Computed values

According to PBEsol, SnSi7 [Cm] (-1.6% (001) biaxial strain) has a lowest q = 0 optical phonon frequency ν_opt (minus sign if imaginary) of 59.08 cm^-1.

At the PBEsol level, Y2SnN2 [I4/mmm] (remark: without LO-TO splitting) shows a highest optical phonon frequency at Γ of 473 cm^-1.

At the HSE12s level, ZrMoTiTe6 [R3] shows a computed E_gap of 0.00 eV.

At the HSE06 level, SrY2Se4 [Fd-3m] shows a computed E_gap of 3.17 eV.

According to PBEsol, B3N2P [I-4m2] (-2.4% uniaxial strain along [110]) has an E(ε) − E(0) of 6.790 meV atom⁻¹ and a uniaxial stress (+ tensile, − compressive) of -11.70 GPa.

At the HSE06 level, Na2HfBr6 [C2/m] shows a computed lowest direct band-gap energy E_dir of 4.203 eV and a hole effective mass (harmonic mean over directions) of 1.774 m₀.

At the RPA@r2SCAN level, galena (PbS) [Fm-3m] (remark: doubtful: it includes the strain energy of another functional's geometry) shows a formation enthalpy of -0.70 eV per atom. When it is measured, the formation enthalpy is -98.3 kJ/mol (cubic, 298 K).

According to HSE06, MoVIr2 [P4/mmm] has a computed E_gap of 0.00 eV.

At the BEEF-vdW level, zinc-blende HgSe [F-43m] (-1% biaxial strain in the (110) plane) shows a lowest q = 0 optical phonon frequency ν_opt (minus sign if imaginary) of 106.8 cm^-1.

At the PET-OMat-S (machine-learned potential) level, LaPdSb [F-43m] shows a formation enthalpy of -1.12 eV per atom.

According to r2SCAN+D3(BJ), Tl2Ga2Se3Te [R3m] (+2.4% (0001) biaxial strain) has a lattice constant a of 4.117 angstrom, a lattice constant c of 48.91 angstrom, a ρ of 6.334 g/cc, a nearest-neighbor distance averaged over all atoms of 2.623 angstrom, a shortest bond length from Tl to its first coordination sphere of 2.713 angstrom and a longest Tl bond length in the first coordination shell of 2.841 angstrom.

At the r2SCAN level, ZnAlAsS [R3m] shows an electron effective mass m* of 0.20 m₀.

According to r2SCAN, Ca2Au [Cmce] has a lattice constant a of 4.438 angstrom, a b-axis lattice constant of 7.046 angstrom, a lattice constant c of 13.06 angstrom, a ρ of 4.508 g/cc, a nearest-neighbor distance averaged over all atoms of 2.923 angstrom and a shortest bond length from Ca to its first coordination sphere of 2.923 angstrom.

At the LDA level, IrAl [P4/mmm] shows a V/N of 13.1 Å³ per atom.

At the PBEsol level, CdMnCr4Se8 [F-43m] shows a lowest q = 0 optical phonon frequency ν_opt (minus sign if imaginary) of 80.28 cm^-1.

According to LDA, Co2AlSi2 [P-3m1] has a formation enthalpy of -0.65 eV per atom.

According to PBEsol, CaZn2GaSi [I-4m2] (on the lattice of CaZn2AlSi) has an electronic DOS in a window of about ±0.2 eV centered on the Fermi energy of 0.195 states/eV per atom, an orientationally averaged unscreened plasma frequency of 5.544 eV, an in-plane Drude plasma frequency of 6.636 eV, a Drude plasma frequency for light polarized along c of 2.032 eV, an orientation-averaged ρλ product of 17.33 10⁻¹⁶ Ω m² and a bulk resistivity × MFP, basal plane of 12.29 10⁻¹⁶ Ω m².

According to PBEsol, CsO3 [P2_1] (remark: doubtful: it relaxed to a cell whose proportions differ from the given one's by over 8%; without LO-TO splitting) has a highest optical phonon frequency at Γ of 1063 cm^-1.

According to r2SCAN-L, TiRhPtAl [I-4m2] (remark: doubtful: the average over energy may be far from the value at the Fermi level itself, and can even change the other way) has an electronic DOS in a window of about ±0.2 eV centered on the Fermi energy of 0.428 states/eV per atom.

According to HSE06, γ-TaNO (under biaxial strain of +2.4% in the (100) plane, other dimensions fixed) has a computed lowest direct band-gap energy E_dir of 3.323 eV. As measured, unstrained TaNO (C2/m) has a smallest direct gap of 2.59 eV (powder, optical).

At the optB88-vdW level, HgCu4 [I4/m] shows an electronic DOS in a window of about ±0.2 eV centered on the Fermi energy of 0.273 states/eV per atom.

According to SevenNet-l3i5 (machine-learned potential), TaTiRu10 [Imm2] has an incompressibility of 286 GPa.

At the HSE06 level, PtS [P4_2/m] (-0.75% (001) biaxial strain) (remark: without LO-TO splitting) shows a highest optical phonon frequency at Γ of 452 cm^-1.

At the HSE06 level, InAl3P4 [Cm] shows a formation enthalpy of -0.62 eV per atom.